Calculated properties

Task: estimate the DFT (PBEsol) result for Ni2In-type Rb2S (space group P63/mmc).
Answer: computed smallest direct gap 2.040 eV

Q: What does PBE+D3 give for Ca2SnO4 (space group Pbam) (-1.5% uniaxial strain along [001], other dimensions held)?
A: The energy relative to the unstrained cell is 2.364 meV/atom and the uniaxial stress, positive in tension is -3.796 GPa.

Task: estimate the DFT-LDA result for dhcp Al (+0.75% shear strain between [1-100] and [11-20]).
Answer: density of states within about 0.2 eV of the Fermi level 0.408 states/eV per atom and mean Fermi velocity 13.07 10⁵ m/s

Q: What does SevenNet-l3i5 (machine-learned potential) give for TiTaC (space group #156) (remark: without LO-TO splitting)?
A: The top optical phonon is 641 cm-1.

Task: estimate the DFT (PBE) result for KTlCl<sub>2</sub> (space group #164).
Answer: elastic constant C13 16.80 GPa, elastic constant C33 41.37 GPa, elastic constant C44 11.77 GPa, Poisson's ratio (Hill average) 0.335, longitudinal speed of sound in a polycrystal 2.856 km/s and transverse speed of sound in a polycrystal 1.424 km/s

Q: What does DFT-LDA give for CaNb<sub>2</sub>O<sub>6</sub> (space group #60) (-0.75% biaxial strain in the (001) plane)?
A: The computed smallest direct gap is 3.650 eV.

Task: estimate the HSE06@PBE result for a 2D sheet of InTe.
Answer: ionization energy 5.78 eV

Task: estimate the DFT (PBE) result for wurtzite GaAs (+3% biaxial strain in the (0001) plane) (remark: without LO-TO splitting).
Answer: top optical phonon 239 cm-1
Experimentally, GaAs (P63mc) has a highest zone-centre phonon of 267 cm⁻¹ (nanostructure, Raman scattering at room temperature).

Task: estimate the PBE+D3(BJ) result for CaHBr (space group P4/nmm) (-1% biaxial strain in the (001) plane).
Answer: computed smallest direct gap 3.943 eV

Task: estimate the DFT (PBEsol) result for Te2Ta2O9 (space group Fdd2) (on the lattice of Te2V2O9).
Answer: mean electron mass 0.73 m_e

Q: What does r²SCAN+D3(BJ) give for ZrSSe (space group P63mc)?
A: The density is 4.588 g/cm³, the mean distance to the nearest neighbour is 2.604 Å, the lattice constant a is 3.728 Å, the lattice constant c is 12.16 Å and the mean distance from the Zr site to its 6 nearest neighbours is 2.626 Å.

Task: estimate the PBE+U result for Li<sub>3</sub>YV<sub>4</sub>O<sub>12</sub> (space group #1).
Answer: energy of formation -2.60 eV/atom

Task: estimate the revPBE+D3(BJ) result for Ca2AgSn (space group Amm2).
Answer: density of states within about 0.2 eV of the Fermi level 0.476 states/eV per atom and mean Fermi velocity 4.375 10⁵ m/s

Q: What does DFT (PBEsol) give for a 2D sheet of ordered VSe<sub>1.5</sub>Te<sub>0.5</sub> (-2.4% biaxial strain in its plane)?
A: The net moment is 0.32 μB/atom.

Task: estimate the MACE-MPA-0 (machine-learned potential) result for In<sub>3</sub>P<sub>2</sub>As (space group #44).
Answer: bulk modulus 64 GPa

Q: What does DFT (PBE) give for ZrSi2N4 (space group Pm) (-2% uniaxial strain along [100])?
A: The volume is 12.3 Å³/atom.

Task: estimate the DFT (PBEsol) result for ordered Ti<sub>0.5</sub>Zr<sub>0.5</sub>O<sub>2</sub> (space group #115) (on the lattice of HfZrO4).
Answer: computed band gap 2.10 eV
In experiments on unstrained Ti0.5Zr0.5O2 (alloy, Pbcn), the band gap is 3.65 eV (diffuse reflectance at room temperature).

Q: What does DFT (PBEsol) give for HfGeO<sub>4</sub> (space group #113) (+2.4% biaxial strain in the (001) plane)?
A: The hole mass (harmonic mean over directions) is 1.984 m_e, the energy relative to the unstrained cell is 12.96 meV/atom and the mean in-plane stress, positive in tension is 7.973 GPa.

Task: estimate the DFT (PBE) result for Al2CS (space group R-3m) (-0.5% uniaxial strain along [1-100]).
Answer: volume 12.2 Å³/atom

Q: What does HSE06@PBE give for ordered W<sub>0.5</sub>Mo<sub>0.5</sub>SSe (space group #8) (+1.6% uniaxial strain along [010])?
A: The computed band gap is 1.19 eV.
As measured, W0.5Mo0.5SSe (alloy, P63/mmc) has an optical gap of 1.74 eV (nanostructure, UV-Vis absorbance).

Task: estimate the r2SCAN meta-GGA result for CoNi (space group #10).
Answer: net moment 1.25 μB/atom
Experiment gives Co0.5Ni0.5 (alloy, Fm-3m) a saturation moment per atom of 1.14 μB.

Task: estimate the r2SCAN meta-GGA result for BiO<sub>2</sub> (space group #136) (at 2 GPa).
Answer: lattice constant a 5.081 Å, lattice constant c 3.531 Å, density 8.780 g/cm³, mean distance to the nearest neighbour 2.210 Å, shortest distance from Bi to its first shell of neighbours 2.210 Å and longest distance from Bi to its first shell of neighbours 2.243 Å

Q: What does PET-OMAD-S (machine-learned potential) give for SrAg<sub>2</sub>Zn<sub>2</sub> (space group #139)?
A: The bulk modulus is 58 GPa.

Q: What does PET-OMat-S (machine-learned potential) give for Cs2LiSbCl6 (space group P4/mmm, no. 123)?
A: The lowest optical phonon at the zone centre (negative if imaginary) is -117.6 cm⁻¹.